DFT results

compound  space group  case  theory  remark  result  lab value
LiCuSnBr6  R3, No. 146  -  HSEsol  -  volume 26.4 Å^3/atom  -
CsTlSn2Se6  P1  -  HSEsol  -  formation energy per atom -0.56 eV per atom  -
VCoB5  P-3m1, No. 164  -  DFT (r2SCAN)  -  volume 7.8 Å^3/atom  -
BaBiF6  R-3, No. 148  start: HSE06  GW (G0W0 from HSE06)  -  calculated electronic band gap 3.53 eV  -
Mn4CuGe3O  P6322, No. 182  -  DFT (r2SCAN)  -  ρ 6.91 g/cm3; E_coh per atom 3.89 eV per atom; DOS at EF 0.299 per eV per atom  -
MgIr3Pt2Zn4  P4/mmm, No. 123  -  DFT (r2SCAN)  -  incompressibility 191 GPa  -
Cs2RaCaI6  P21/c, No. 14  -  r²SCAN+rVV10  -  net magnetization 0.00 Bohr magnetons per atom  -
Sr2MnCrO6  I4/mmm  -  r²SCAN+U  -  largest local moment 2.46 μ_B; volume magnetization μ0M 0.11 T; magnetic energy difference ΔE = E_other − EFM (lowest-energy other order) -112.3 meV per magnetic atom  -
NiAl2O4  Imma  -  DFT (r2SCAN)  -  ρ 4.52 g/cm3; E_compound − E_competing phases 18 meV/atom; E_coh per atom 6.00 eV per atom  NiAl2O4 (spinel, Fd-3m): density 4.5 g/cm³ (X-ray density)
LiCrSe2  Fd-3m, No. 227  -  DFT (r2SCAN)  -  volume 18.4 Å^3/atom  -
KMn2P2  I4/mmm, No. 139  -  r²SCAN+rVV10  -  ρ 3.46 g/cm3; E_coh per atom 3.66 eV per atom; DOS at EF 0.31 per eV per atom  -
ScHfTe2  P63/mmc, No. 194  -  DFT (r2SCAN)  -  volume 24.2 Å^3/atom  -
RbOH  P4mm, No. 99  -  r²SCAN+rVV10  -  net magnetization 0.00 Bohr magnetons per atom  -
C5H3NCl4  P1  -  r²SCAN+D4  -  formation energy per atom -0.07 eV per atom  -
Li2ZrN2  P-3m1, No. 164  gap: HSE06  the Bethe-Salpeter equation (on r²SCAN's bands)  -  BSE binding energy of the lowest singlet exciton 0.219 eV; first bright exciton energy above S1 11 meV; total oscillator strength f_tot of the first bright exciton 3.07 per nm³; first bright exciton's oscillator strength in its most strongly absorbed polarisation 4.6 per nm³  -
TaTcTe4  Pmmn, No. 59  -  hybrid DFT (HSE06)  -  calculated direct gap Eg^dir 1.20 eV  -
Tl8TeSe3  R-3m  -  DFT (PBE)  -  formation energy per atom -0.34 eV per atom  -
TbAuBi  P63mc, No. 186  -  DFT (r2SCAN)  -  formation energy per atom -0.70 eV per atom  -
CsAu3Te2  P-3m1  -  HSEsol  -  volume 34.4 Å^3/atom  -
Tl4Fe3Cl12  I4/m, No. 87  -  r²SCAN+U+rVV10  -  calculated electronic band gap 1.34 eV  -
Na5Ni3O8  C2/m, No. 12  -  DFT (r2SCAN)  the magnetic order is undecided  largest local moment 0.88 μ_B  -
Mo3Be  Cmcm, No. 63  -  DFT (r2SCAN)  -  ρ 9.06 g/cm3; E_compound − E_competing phases 39 meV/atom; E_coh per atom 5.26 eV per atom; DOS at EF 0.36 per eV per atom  Mo3Be (Pm-3n): density 8.425 g/cm³ (X-ray density)
Fe(OH)Cl2·H2O  P21, No. 4  -  r²SCAN+rVV10  -  ρ 2.53 g/cm3; E_compound − E_competing phases 16 meV/atom; E_coh per atom 3.69 eV per atom  -
ScAlSe3  R3m, No. 160  -  r²SCAN+rVV10  -  formation energy per atom -1.46 eV per atom  -
Li3Zn2VN4  C2, No. 5  -  DFT (PBEsol)  -  formation energy per atom -0.57 eV per atom  -
NiRuGa2  Fm-3m, No. 225  -  DFT (r2SCAN)  -  net magnetization 0.00 Bohr magnetons per atom  -
BiSb2O4Cl  P4/mmm  -  r²SCAN+rVV10  -  calculated direct gap Eg^dir 1.97 eV  -
NbIBr3  Cc, No. 9  -  r²SCAN+D4  -  ρ 4.92 g/cm3; E_compound − E_competing phases 72 meV/atom  -
CrSnS2Cl  Pnma, No. 62  -  DFT (PBE)  -  largest local moment 2.70 μ_B; volume magnetization μ0M 0.32 T; magnetic energy difference ΔE = E_other − EFM (lowest-energy other order) 7 meV per magnetic atom  -
CsCrBrCl2  P4/mbm, No. 127  -  r²SCAN+U+rVV10  -  largest local moment 3.48 μ_B; volume magnetization μ0M 0.34 T; magnetic energy difference ΔE = E_other − EFM (lowest-energy other order) 14 meV per magnetic atom  -
Mn2Ni5Pd  I4/mmm, No. 139  -  r²SCAN+rVV10  -  formation energy per atom -0.19 eV per atom  -
ThOS  P4/nmm, No. 129  -  hybrid DFT (HSE06)  -  volume 17.6 Å^3/atom  volume 17.62 Å³/atom (100 K, diffraction)